cubic Laves phase Au<sub>2</sub>Pb, -1% biaxial strain in the (001) plane; PET-OMat-S (machine-learned potential); ΔE vs. the undeformed cell 0.338 meV per atom; direction-averaged in-plane stress σ<sub>ip</sub> (positive for tension) -0.242 GPa
W<sub>2</sub>IrCo<sub>2</sub>B<sub>5</sub> (space group Imm2, no. 44); GGA-PBE; lattice constant a 2.877 angstrom; unit cell dimension b 15.31 angstrom; c 4.570 angstrom
LaRu<sub>3</sub>Si<sub>2</sub> (space group P6/mmm, no. 191); GGA-PBE; average DOS within approximately ±0.2 eV of the Fermi level 0.902 states/eV per atom
ordered Ga<sub>0.5</sub>Al<sub>0.5</sub>Sb (space group P-4m2, no. 115), +2% uniaxial strain along [110]; GGA-PBE; calculated energy band gap 0.25 eV
B2 nickel monoaluminide; r2SCAN+rVV10; average volume per atom 11.7 A^3/atom [observed: volume = 11.96 Å³/atom (diffraction)]
NaScTi<sub>2</sub>O<sub>6</sub> (space group P4/mmm, no. 123); GGA-PBE; calculated energy band gap 1.49 eV
ordered W<sub>0.5</sub>Mo<sub>0.5</sub>Te<sub>2</sub> (space group P-6m2, no. 187); rev-vdW-DF2; average volume per atom 25.4 A^3/atom
Sr3MgO4 (space group P4/mmm); GGA-PBEsol; average volume per atom 15.3 A^3/atom